Task: estimate the GGA-PBE result for GeHf2O6 (C222) (remark: doubtful).
Answer: harmonic mean of the directional hole effective masses 2.721 m_0

Q: What does PET-OMat-S+D3(BJ) (machine-learned potential) give for P on the S site (P(S)) (site 2 of 3) in SSeSn (P3m1) (1 in 12)?
A: The energy of substitution is 1.67 eV.

Q: What does LDA give for a (11-20) slab of ordered Ga0.75Al0.25As (R3m) (4.0 Å film)?
A: The CBM depth below vacuum is 3.78 eV.

Q: What does PBEsol+D3(BJ) give for a (11-20) slab of Cl2CuLi (P3m1) (5.8 Å film)?
A: The calculated direct band gap is 2.365 eV.

Task: estimate the PET-OMat-S (machine-learned potential) result for a (100) slab of CaC2-type C2Y (3.6 Å film).
Answer: surface energy σ 1.06 J/m2

Task: estimate the GGA-PBE result for Zn on the Ni site (Zn(Ni)) in BNi2 (I4/mcm) (1 in 16).
Answer: energy of substitution 0.58 eV

Q: What does PBE+D3(BJ) give for a 2D slab of monoclinic GaTe (1 layer)?
A: The calculated direct band gap is 1.430 eV.
As measured, GaTe (C2/m) has a band gap of 1.67 eV (nanostructure, 4 layers, room-temperature photoluminescence peak).

Q: What does MACE-MPA-0 (machine-learned potential) give for Ge5PbSi2Sn2 (C2)?
A: The formation energy per atom is 0.11 eV atom⁻¹.

Q: What does GGA-PBE give for In2BiP (P4mm)?
A: The DOS within ~0.4 eV of EF is 0.337 states/eV per atom and the mixing enthalpy with respect to P4/nmm InBi and P4/nmm InP is 41.23 meV per atom.

Q: What does GGA-PBE give for a neutral S vacancy (V(S)) (next to 3 Cd and 3 Pb) in CdPb2S2Se (P3m1) (24-atom cell, from the pure elements)?
A: The formation energy is 2.18 eV.

Task: estimate the GGA-PBE result for Al3Ge2Mo3Si (C2).
Answer: formation energy per atom -0.28 eV atom⁻¹

Q: What does LDA give for a (111) slab of bcc Fe (Im-3m) (8.2 Å film)?
A: The calculated energy gap is 0.00 eV.
Experiment gives bulk Fe (Im-3m) a band gap of 0 eV (a metal, no gap).

Q: What does r²SCAN give for ordered CdS0.75Te0.25 (R-3m)?
A: The cell parameter a is 3.958 Å and the c is 39.15 Å.

Task: estimate the vdW-DF-cx result for a neutral F interstitial (F(i)) in F6GeK2 (P-3) (27-atom cell).
Answer: total spin magnetic moment of the cell 1 Bohr magnetons and highest spin magnetic moment among all atomic sites 0.603 Bohr magnetons

Q: What does GGA-PBE give for a (100) slab of β-Ga2O3 (C2/m) (18.2 Å film)?
A: The average distance from each atom to its closest neighbor is 1.886 Å, the film thickness (nucleus to nucleus) is 16.24 Å and the minimum distance between any two atoms is 1.848 Å.

Task: estimate the GGA-PBE result for InAl2PAs2 (Imm2).
Answer: formation energy per atom -0.41 eV atom⁻¹